| formula | space group | measured | method | result |
|---|---|---|---|---|
| LiCo2O4 | P2/c | - | r2SCAN+U | site magnetic moment (max.) 1.02 μ_B; saturation magnetic polarisation J_s 0.00 T; energy of the lowest non-ferromagnetic order relative to the ferromagnetic state -16 meV per magnetic atom |
| NaCrSi2O6 | C2/c | ordered moment 2.3 μB (for Cr) | r²SCAN | site magnetic moment (max.) 2.40 μ_B; saturation magnetic polarisation J_s 0.33 T; energy of the lowest non-ferromagnetic order relative to the ferromagnetic state 1 meV per magnetic atom |
| clinopyroxene SrCoGe2O6 | - | - | r2SCAN+U | site magnetic moment (max.) 2.64 μ_B; saturation magnetic polarisation J_s 0.00 T; energy of the lowest non-ferromagnetic order relative to the ferromagnetic state -2 meV per magnetic atom |
| orthorhombic Mn2B | - | - | PBE | site magnetic moment (max.) 1.13 μ_B; saturation magnetic polarisation J_s 0.00 T; absolute value of the spin polarization at E_F 0.0 % |
| FeSiO3 | C2/c | - | r2SCAN+U | site magnetic moment (max.) 3.50 μ_B; saturation magnetic polarisation J_s 0.00 T; energy of the lowest non-ferromagnetic order relative to the ferromagnetic state -2 meV per magnetic atom |
| Sr6Ni2Sn | Immm | - | r²SCAN | site magnetic moment (max.) 0.37 μ_B; saturation magnetic polarisation J_s 0.00 T; absolute value of the spin polarization at E_F 0.0 %; energy of the lowest non-ferromagnetic order relative to the ferromagnetic state -3 meV per magnetic atom |
| FeTiO3 | C2 | FeTiO3 (ilmenite, R-3): ordered moment 4 μB (for Fe) | r2SCAN+U | site magnetic moment (max.) 3.37 μ_B; saturation magnetic polarisation J_s 0.00 T; energy of the lowest non-ferromagnetic order relative to the ferromagnetic state -23 meV per magnetic atom |
| BaLaNiRuO6 | R3 | - | PBEsol | site magnetic moment (max.) 1.40 μ_B; saturation magnetic polarisation J_s 0.00 T; energy of the lowest non-ferromagnetic order relative to the ferromagnetic state -82 meV per magnetic atom |